Crystal & Space group & System & Method & Remark & CBM depth below vacuum [eV] & measured \\
\hline
GaAlAs$_2$ (gallium aluminum arsenide) & No. 156 & (11$\bar{2}$0) surface, thickness t = 8.1 Å & DFT-PBE & - & 3.77 & - \\
InGaS$_2$ (indium gallium sulfide) & No. 164 & two-dimensional crystal, 3 monolayers & HSE06@PBE & doubtful & 4.27 & - \\
AsB$_2$N(010) slab & No. 12 & thickness t = 5.3 Å & DFT-PBE & - & 4.96 & - \\
TiSiO$_4$ (titanium orthosilicate) & No. 65 & (100) surface, thickness t = 12.6 Å & DFT-PBEsol & - & 6.43 & - \\
TiVO$_4$ (titanium vanadium oxide) & No. 65 & (010) surface, thickness t = 6.6 Å & DFT-PBE & - & 5.22 & - \\
Si4H & - & sheet, with F for the outermost H & DFT-PBEsol & - & 5.91 & - \\
GaSe (gallium selenide) & - & two-dimensional crystal & revPBE+D3(BJ) & - & 3.54 & - \\
β-gallium oxide(100) slab & No. 12 & thickness t = 6.1 Å & DFT-PBE & - & 4.98 & electron affinity 4 eV (single crystal, (100) face, photoemission spectroscopy) \\
InGaSe$_2$ (indium gallium selenide) & No. 164 & two-dimensional crystal, 3 monolayers & PBE+D3(BJ) & doubtful & 4.69 & - \\
wurtzite boron nitride(11$\bar{2}$0) slab & - & thickness t = 6.4 Å & DFT-PBE & - & 2.86 & BN (cubic, F-43m): electron affinity -0.3 eV \\
wurtzite MgTe & P63mc & (10-10) surface, 16.0 Å film & DFT-PBEsol & - & 3.68 & - \\
BrClN$_2$Ti$_2$ & No. 25 & two-dimensional crystal, 1 layer thick & PBE+D3(BJ) & doubtful & 5.53 & - \\
CaMg2Sb2 & P-3m1 & (10-11) surface, 14.2 Å film & DFT-r2SCAN & - & 3.93 & - \\
Al$_3$GaS$_2$Se$_2$ & - & two-dimensional crystal & HSE06@PBE & doubtful & 3.51 & - \\
Bi2Sb2S3Te3 & Cm & sheet, 1 layer & SCAN & - & 4.71 & - \\
Ga$_2$SSe & - & two-dimensional crystal & DFT-PBEsol & doubtful & 3.83 & - \\
MgZnSe$_2$ (magnesium zinc selenide) & No. 160 & (11$\bar{2}$0) surface, thickness t = 12.2 Å & PBEsol+D3(BJ) & - & 3.85 & - \\
Mo2S3Se & P2/m & sheet, 1 layer & DFT-r2SCAN & doubtful & 3.91 & - \\
Bi$_3$SbSe$_2$Te$_4$ & No. 8 & two-dimensional crystal, 2 monolayers & HSEsol & doubtful & 5.22 & - \\
MgZn3S2Se2 & P3m1 & (11-20) surface, 8.0 Å film & DFT-PBE & - & 3.64 & - \\
CaI$_2$ (calcium iodide) & No. 58 & (001) surface, thickness t = 4.5 Å & HSE06@PBE & - & 2.24 & - \\
AlTe (aluminum monotelluride) & - & two-dimensional crystal & DFT-r2SCAN & - & 3.20 & - \\
Ag2Se & Cmcm & (010) surface, 15.5 Å film & DFT-PBEsol & - & 4.53 & - \\
ThGeO4 & I41/a & (001) surface, 8.6 Å film & r²SCAN+D3(BJ)-ATM & - & 2.50 & - \\